DFT results

TiGeSi in F222, -3% uniaxial strain along [100] | PBEsol | volume: 14.4 Å³/atom
MnMgO2 in P3m1 | PBEsol (remark: not the ground state) | lowest optical phonon at the zone centre (negative if imaginary): 120.1 cm⁻¹
Heusler AlRu2Ta in Fm-3m | PBEsol | bulk modulus: 262 GPa
TiGeO4 in Cmmm | LDA | calculated smallest direct gap: 1.073 eV
ScFeBi2O6 in R3 | MACE-MPA-0 (machine-learned potential) | lowest optical phonon at the zone centre (negative if imaginary): 77.95 cm⁻¹
2H-Si0.5Ge0.5 | GW (G₀W₀@PBE) | calculated band gap: 0.89 eV; vs observed: Si0.5Ge0.5 (alloy, amorphous): optical gap = 1.43 eV (film, hydrogenated a-Si,Ge:H, about 50 at.% Ge, magnetron sputtered, Tauc plot)
PdPt5Ge2Si in Amm2 | r2SCAN | longest distance from Pt to its first shell of neighbours: 2.958 Å
AsSbSeTe2 in R3m | r²SCAN+rVV10 | calculated smallest direct gap: 0.534 eV
Ga4In4SSe7 in P3m1, +1.5% biaxial strain in the (0001) plane, other dimensions held | HSE06@PBE | calculated band gap: 0.94 eV
NbTaLu2O8 in P2, -0.75% uniaxial strain along [100] | MACE-MPA-0+D3(BJ) (machine-learned potential) | energy relative to the unstrained cell: 0.581 meV/atom | uniaxial stress, positive in tension: -2.096 GPa
SnAs2S4 in Pnma | PBE | volume: 23.5 Å³/atom
MgCdSSe in P3m1, +0.75% biaxial strain in the (0001) plane | HSE06@PBE | calculated smallest direct gap: 2.486 eV
SnLiSr in P63/mmc, +1.5% biaxial strain in the (0001) plane | LDA | volume: 26.7 Å³/atom
TiO2 (titanium dioxide) in P3221 | PET-MAD-S 1.6 (machine-learned potential) | volume: 19.7 Å³/atom; vs observed: TiO2 (P42/mnm): volume = 10.41 Å³/atom (diffraction)
Tl2SnCl6 (thallium hexachlorostannate) in Fm-3m, -2.4% biaxial strain in the (001) plane | PBEsol0 | calculated smallest direct gap: 4.230 eV
Al3Co in Pm-3m | LDA | lowest optical phonon at the zone centre (negative if imaginary): 154.4 cm⁻¹
CuBiOTe in P4/nmm, +2% biaxial strain in the (100) plane | optB88-vdW | calculated band gap: 0.00 eV; vs observed: unstrained CuBiOTe (P4/nmm): band gap = 0.4 eV (optical measurement)
1T-titanium diselenide, at 2 GPa | PBEsol | density of states within about 0.2 eV of the Fermi level: 0.315 states/eV per atom | mean Fermi velocity: 4.004 10⁵ m/s
VNbC in P3m1, +3% biaxial strain in the (11-20) plane | PBEsol | strain normal to the (11-20) plane: -1.672 %
Si2SnGeO8 in Cmm2 | PBEsol | static dielectric constant: 14.3
B8 FeO in P63/mmc, +3% uniaxial strain along [11-20] | PBE | mean transverse strain: -1.008 %
TaO2 in Fm-3m, at 6 GPa | PW91 (remark: doubtful: it includes the strain energy of another functional's geometry) | enthalpy relative to the rutile structure: 243.7 meV/atom
MnSiN2 (manganese silicon nitride) in Pna21, +1% biaxial strain in the (010) plane | PBEsol | mean electron effective mass: 3.28 m_e
Al2InSc2N5 in R-3m, +2% uniaxial strain along [0001], other dimensions held | PBE | energy relative to the unstrained cell: 5.781 meV/atom | uniaxial stress, positive in tension: 8.560 GPa